DFT results

compound  symmetry  system  theory  volume [Å³/atom]  expt.
Ti3AuN  Cmcm  -  GGA-PBEsol  14  -
NH4CoCl3  P63  -  r²SCAN+rVV10  14  -
Zn7Mn  Fm-3m  -  r²SCAN  14  -
calcium metagermanate  C2/c  -  r²SCAN  13  CaGeO3 (Pnma): volume 10.32 Å³/atom (diffraction)
Ir6CeSb  Fm-3m  -  r²SCAN  16  -
GaCuTa  Cmcm  -  GGA-PBE  15  -
Cs2MoO6Se  Pnma  -  r²SCAN+U  20  -
Mn3N2  I4/mmm  no spin  GGA-PBE  9  -
Be3Co8Ta3  Fm-3m  ISPIN = 1  r²SCAN  11  -
CrAsTe3  P3m1  -  r²SCAN+rVV10  27  -
LaCuSiH  P4/nmm  -  r²SCAN  16  -
CaAlSiH  P3m1  -  r²SCAN+rVV10  17  -
MnTl2O4  P-3m1  -  r²SCAN+rVV10  16  -
HfCo3Ni2  P6/mmm  -  GGA-PBE  13  -
half-Heusler NiYSb  -  -  GGA-PBE  21  volume 20.96 Å³/atom (diffraction)
GdLaSb4  Cmc21  -  r²SCAN  30  -
NbSeI3  P2/c  -  r²SCAN+rVV10  34  -
VPa2N3  Immm  -  r²SCAN  13  -
YFeNi4  Cmmm  -  GGA-PBEsol  13  -
ReKCl4  P4/mmm  -  r²SCAN  32  -
InCo4Y  F-43m  -  r²SCAN  15  -
Mn2LuC2  P-3m1  -  r²SCAN  11  -
NaCaZr2F11  C2/m  -  r²SCAN  16  -
P2O2Cl8  P-1  -  r²SCAN+D4  26  -
ZnTl2Se2  C2/m  ISPIN = 1  r²SCAN+rVV10  28  -
LuInF6  Fm-3m  -  PBE0  19  -
VCuF7  C2/m  -  r²SCAN+U  12  -
CsFeSiO4  P63  -  GGA-PBE  18  -
Be2CrC2  P63/mmc  -  r²SCAN  7  -
Co8Fe4Ti3  Pm-3m  -  r²SCAN  13  -
Li2Mg(CO3)2  R-3  -  r²SCAN+rVV10  9  -
Cs2AgHgCl6  I4/mmm  -  r²SCAN+rVV10  29  -